[DFT (PBE)] Ni₂Fe₂Mn (P4/mmm), [001] axis strained uniaxially by -0.75% (remark: doubtful): calculated E_gap = 0.00 eV
[WC] Ta2IrCo5 (Amm2): calculated E_gap = 0.00 eV
[DFT (r2SCAN)] SbOBr, atomically thin sheet: calculated E_gap = 2.06 eV
[HSE06@PBE] 2H-WSe₂ (P6₃/mmc), under 3 GPa: calculated E_gap = 1.09 eV [expt.: WSe2 (2H, P63/mmc) at ambient pressure: band gap 1.2 eV]
[rSCAN] InAlPSb (Pmm2), -3% uniaxial strain along [001]: calculated E_gap = 0.71 eV
[HSE06@PBE] wurtzite ZnTe (P63mc): calculated E_gap = 1.92 eV [expt.: ZnTe (P63mc): band gap 2.3 eV (nanostructure, micro-photoluminescence of single nanowires at room temperature)]
[DFT (r2SCAN)] HgO (Imm2): calculated E_gap = 0.31 eV [expt.: HgO (montroydite, Pnma): band gap 1.9 eV]
[HSE06@PBE] ZnGaPS (R3m), -1.5% biaxial strain in the (0001) plane: calculated E_gap = 2.55 eV